Simulation summary

According to PBE, ordered TaAs₀.₅P₀.₅ [#25] has a density of states within about 0.4 eV of the Fermi level of 0.196 states/eV per atom and an energy relative to the P-6m2 order with 25% unlike pairs of 7.679 meV/atom.

At the r2SCAN level, Na₉Ga₄ [#63] ((001)-plane biaxial strain: +3%, cell clamped out of plane) (remark: doubtful) shows a density of states within about 0.4 eV of the Fermi level of 0.361 states/eV per atom.

At the AM05 level, Co2Al9 [P21/c] shows a density of states within about 0.4 eV of the Fermi level of 0.277 states/eV per atom.

According to r²SCAN+D3(BJ), LiInPCl [#10] (pressurized to 3 GPa) (remark: doubtful) has a density of states within about 0.4 eV of the Fermi level of 0.156 states/eV per atom.

At the PBE level, RuCo2NiSi8 [P2/m] (-1.2% biaxial strain in the (100) plane) shows a density of states within about 0.4 eV of the Fermi level of 0.358 states/eV per atom, an energy relative to the unstrained cell of 2.799 meV/atom and a mean in-plane stress, positive in tension of -2.825 GPa.

According to LDA (VWN), MgZnPt₆O₈ [#200] (remark: doubtful) has a density of states within about 0.4 eV of the Fermi level of 0.310 states/eV per atom.

According to optB88-vdW, Mo₂Ga₅ [#127] has a density of states within about 0.4 eV of the Fermi level of 0.499 states/eV per atom.

According to AM05, ZrMoCS [#187] has a density of states within about 0.4 eV of the Fermi level of 0.522 states/eV per atom.

At the PBEsol level, Ni₂CuAl [#156] (constrained to the Ni₂CuSn lattice) shows a density of states within about 0.4 eV of the Fermi level of 0.720 states/eV per atom.

At the PBEsol level, Fe₉PtPdNi [#38] (-4.5% (100) biaxial strain) shows a density of states within about 0.4 eV of the Fermi level of 1.158 states/eV per atom, a spin polarisation near the Fermi level of -30.03 %, a largest spin moment on one atom of 2.585 μB and a mean in-plane stress, positive in tension of -8.137 GPa.

At the LDA level, Co3Ni2Si10 [R-3m] shows a density of states within about 0.4 eV of the Fermi level of 0.243 states/eV per atom.

At the PBE+D3 level, BaMgB8 [Pmn21] (on the lattice of CaMgB8) shows a density of states within about 0.4 eV of the Fermi level of 0.062 states/eV per atom.

According to r2SCAN, VRu2TaO8 [Cmm2] (on the lattice of VNb2TaO8) (remark: doubtful) has a density of states within about 0.4 eV of the Fermi level of 0.397 states/eV per atom and a spin polarisation near the Fermi level of -18.56 %.

At the PBE level, ZrTaNb₄N₆ [#156] (+1.5% (0001) biaxial strain) shows a density of states within about 0.4 eV of the Fermi level of 0.266 states/eV per atom.

At the r2SCAN level, RuAgO3 [Fd-3m] shows a density of states within about 0.4 eV of the Fermi level of 0.710 states/eV per atom.

As measured, unstrained Sr2Cu3O4Cl2 (I4/mmm) has an ordered moment of 0.4 μB (single crystal, for Cu, 10 K, neutron diffraction). According to PW91, Sr2Cu3O4Cl2 [I4/mmm] (on the lattice of Sr2Cu3O4Br2) (remark: doubtful) has a density of states within about 0.4 eV of the Fermi level of 0.316 states/eV per atom and a largest spin moment on one atom of 0.000 μB.

At the r²SCAN+D3(BJ) level, Td-WTe₂ (+2.25% [010]/[100] shear strain) shows a density of states within about 0.4 eV of the Fermi level of 0.245 states/eV per atom.

According to SCAN, HfCo₆Ge₆ [#191] has a density of states within about 0.4 eV of the Fermi level of 0.522 states/eV per atom.

According to optB88-vdW, ordered SnS₁.₂₅Se₀.₇₅ [#156] (constrained to the Mo₄S₅Se₃ lattice) has a density of states within about 0.4 eV of the Fermi level of 0.512 states/eV per atom.

At the PBEsol level, CoNi₃Si₈ [#12] (+2% (100) biaxial strain) shows a density of states within about 0.4 eV of the Fermi level of 0.222 states/eV per atom, an energy relative to the unstrained cell of 10.21 meV/atom and a mean in-plane stress, positive in tension of 6.291 GPa.

According to PBEsol, RbFe2Bi2 [I4/mmm] (spins alternating (110) planes) has a density of states within about 0.4 eV of the Fermi level of 0.902 states/eV per atom, a largest spin moment on one atom of 2.188 μB and an energy relative to the ferromagnetic start of 184.4 meV per Fe atom.

At the LDA level, PbSiGe₂ [#160] shows a density of states within about 0.4 eV of the Fermi level of 0.179 states/eV per atom.

At the LAK level, BaSr2Co3O6 [C2] shows a density of states within about 0.4 eV of the Fermi level of 0.147 states/eV per atom, a spin polarisation near the Fermi level of -99.87 % and a largest spin moment on one atom of 2.581 μB.

At the PW91 level, PdS₂ [#205] (constrained to the PdSe₂ lattice) shows a density of states within about 0.4 eV of the Fermi level of 0.632 states/eV per atom.

At the PBEsol level, PdSe₂ [#61] shows a density of states within about 0.4 eV of the Fermi level of 0.574 states/eV per atom.

At the PBE+D3(BJ) level, W₂MoReSe₈ [#156] (pressurized to 6 GPa) shows a density of states within about 0.4 eV of the Fermi level of 0.240 states/eV per atom and a largest spin moment on one atom of 0.000 μB.

According to PBE, W₃SnSSe₇ [#156] (-2.4% (0001) biaxial strain) has a density of states within about 0.4 eV of the Fermi level of 0.243 states/eV per atom.

According to PBEsol, TaWN2 [P3m1] (on the lattice of MoWN2) has a density of states within about 0.4 eV of the Fermi level of 0.359 states/eV per atom.

At the PBEsol level, Sn₃Si₃C₂Ge₄ [#25] shows a density of states within about 0.4 eV of the Fermi level of 0.153 states/eV per atom.

According to LDA, MgRh6P4 [P-6m2] (+2% biaxial strain in the (0001) plane) has a density of states within about 0.4 eV of the Fermi level of 0.461 states/eV per atom.

According to PBEsol, HfNbCN [#10] has a density of states within about 0.4 eV of the Fermi level of 0.321 states/eV per atom and an energy relative to the R3m order of 3.262 meV/atom.

At the rev-vdW-DF2 level, Mo₃ReS₈ [#187] (uniaxially strained by +2% along [112̄0]) shows a density of states within about 0.4 eV of the Fermi level of 0.260 states/eV per atom.